First-principles data

## 3R-LaCuO2, (0001) biaxial strain, ε = +1.2%
PBEsol+U results
remark: without LO-TO splitting
top optical phonon: 635 cm⁻¹
lab value: unstrained LaCuO2 (3-layer polytype, R-3m): highest zone-centre phonon 652 cm⁻¹ (powder, Raman)

## K2S2O5 [P21/m, No. 11]
HISS results
theoretical band gap: 5.33 eV

## KAlGeO4 [I-4, No. 82]
r²SCAN results
theoretical smallest direct gap: 4.844 eV

## Be2SSe [I-42d, No. 122]
r2SCAN+D3(BJ) results
remark: doubtful: it includes the strain energy of another functional's geometry
energy of formation: -1.09 eV per atom

## ZrNbRuN3 [P6322]
rSCAN results
volume: 11.0 Å³ per atom

## Hg2GeSiSb4 [I-4, No. 82]
mBEEF results
theoretical band gap: 0.00 eV

## caesium hexafluoroosmate(V) [R-3, No. 148], -3% strain applied along the [1-100] axis
r²SCAN results
lowest optical phonon at the zone centre (negative if imaginary): 64.33 cm⁻¹

## NbMoN (niobium molybdenum nitride) [Pmn21, No. 31]
r2SCAN+SOC results
energy of formation: -0.66 eV per atom

## In4GaAs4Sb [R3m, No. 160]
PBEsol results
remark: without LO-TO splitting
top optical phonon: 244 cm⁻¹

## Mg2PI [R3m, No. 160]
PBEsol results
mean electron mass: 0.38 electron masses

## h-boron nitride
LDA (VWN) results
theoretical smallest direct gap: 4.417 eV
lab value: BN (hexagonal (h-BN), P63/mmc): smallest direct gap 6.45 eV (film, doped, 300 K, photocurrent excitation spectroscopy)

## Fe2Ni3Cu [P4/mmm]
WC results
density of states within about 0.2 eV of the Fermi level: 0.753 states/eV per atom
spin polarisation near the Fermi level: -34.70 %
largest spin moment on one atom: 2.509 μB